## Nb2MoReS8 [Pmm2], neutral Mo-on-Nb antisite (site 1 of 2), 24-atom cell
DFT (PBE) results
remark: doubtful
DOS within ~0.4 eV of EF: 0.138 states/eV per atom

## Li15ZnSi8 [R3m]
DFT-LDA results
DOS within ~0.4 eV of EF: 0.195 states/eV per atom

## beta-CoAl, Ru_Co, 25% Ru
DFT (PBE) results
remark: doubtful: the average over energy may be far from the value at the Fermi level itself, and can even change the other way
DOS within ~0.4 eV of EF: 0.369 states/eV per atom

## TiMoS4 [P-6m2], neutral Vac_S (next to 3 Mo), 24-atom cell
GFN1-xTB (tight binding) results
DOS within ~0.4 eV of EF: 0.391 states/eV per atom

## TiPdNi2Si4 [Pm], Al substituting for Si (site 3 of 4), 12.5% Al
DFT (PBEsol) results
DOS within ~0.4 eV of EF: 0.593 states/eV per atom

## MnB2 [P6/mmm], O_B, 1 in 16
r2SCAN meta-GGA results
DOS within ~0.4 eV of EF: 0.209 states/eV per atom
spin polarization around the Fermi energy: 2.36 %
total spin magnetic moment of the cell: 0.725 μB
largest local spin magnetic moment μ_spin: 3.348 μB

## ZrTaSnS6, atomically thin sheet
DFT (PBEsol) results
DOS within ~0.4 eV of EF: 0.261 states/eV per atom

## ZrOsP [P-62m]
DFT (PBE) results
DOS within ~0.4 eV of EF: 0.476 states/eV per atom

## SrFeO2 [P4/mmm]
DFT (PBE) results
DOS within ~0.4 eV of EF: 0.447 states/eV per atom
spin polarization around the Fermi energy: -65.24 %
largest local spin magnetic moment μ_spin: 2.890 μB
lab value: ordered moment = 3.6 μB (for Fe, at 10 K, by neutron diffraction, on a powder)

## ZrMoN2 [P-6m2]
r2SCAN meta-GGA results
DOS within ~0.4 eV of EF: 0.416 states/eV per atom

## ordered Si0.5Ge0.125Sn0.375 [R3m], Al_Si (site 3 of 4), 6.25% Al
MS2 results
DOS within ~0.4 eV of EF: 0.102 states/eV per atom

## Ge3Si2C [P3m1], Ga substituting for Si (site 1 of 2), 1 in 8
DFT (PBE) results
DOS within ~0.4 eV of EF: 0.123 states/eV per atom

## Y3Pd4 [R-3], Ni_Pd (site 2 of 3), 1 in 16
DFT (PBEsol) results
DOS within ~0.4 eV of EF: 0.517 states/eV per atom

## TaTi3Si4 [Pmmm]
r2SCAN meta-GGA results
DOS within ~0.4 eV of EF: 0.551 states/eV per atom

## AgCuIn4 [I422]
r²SCAN+SOC results
DOS within ~0.4 eV of EF: 0.356 states/eV per atom

## BaTi2As2O [P4/mmm], La_Ba, 1 in 4
LAK results
DOS within ~0.4 eV of EF: 0.554 states/eV per atom

## Mn2IrCoGe2 [P-6m2], Ru_Ir, 1 in 6
RPBE results
DOS within ~0.4 eV of EF: 0.700 states/eV per atom
spin polarization around the Fermi energy: -7.93 %
total spin magnetic moment of the cell: 37.96 μB
largest local spin magnetic moment μ_spin: 2.922 μB

## CsCl-type LiPd, Pt_Pd, 1 in 16
LDA (VWN) results
DOS within ~0.4 eV of EF: 0.338 states/eV per atom

## FeNi5O6 [C2/m]
DFT (PBE) results
remark: not the ground state; doubtful
DOS within ~0.4 eV of EF: 0.594 states/eV per atom
spin polarization around the Fermi energy: -47.17 %

## rock-salt LaO [Fm-3m], F substituting for O, 1 in 16
AM05 results
DOS within ~0.4 eV of EF: 0.448 states/eV per atom

## TiC [Immm]
DFT (PBE) results
DOS within ~0.4 eV of EF: 0.163 states/eV per atom
intraband plasma frequency ωp (isotropic average): 3.600 eV
orientationally averaged ρλ figure of merit: 23.18 10⁻¹⁶ Ω m²

## Ta5Si3 [Fmmm], neutral Vac_Ta (4-fold site), 32-atom cell
r2SCAN meta-GGA results
DOS within ~0.4 eV of EF: 0.336 states/eV per atom

## ordered Hf0.9Zr0.1 [P-6m2], neutral Vac_Zr, 40-atom cell
DFT (PBEsol) results
DOS within ~0.4 eV of EF: 0.929 states/eV per atom

## KLaFeTaO6 [P4mm], N_O (site 1 of 4), 16.7% N
DFT-LDA results
remark: not the ground state
DOS within ~0.4 eV of EF: 0.322 states/eV per atom
spin polarization around the Fermi energy: -40.80 %
total spin magnetic moment of the cell: 3.326 μB
largest local spin magnetic moment μ_spin: 2.616 μB